Computed values

As measured, unstrained BaO2 (I4/mmm) has a volume of 16.33 Å³/atom (diffraction). When CaC2-type BaO2 (uniaxially strained by +1% along [100]) is calculated with WC, the volume per atom is 16.3 Å^3/atom. We ran MEAM (force field) on hcp Co [P63/mmc] (-4.5% biaxial strain in the (0001) plane) and found that its frequency of the lowest Γ-point optical mode (negative values denote imaginary frequencies) is 149.5 cm^-1.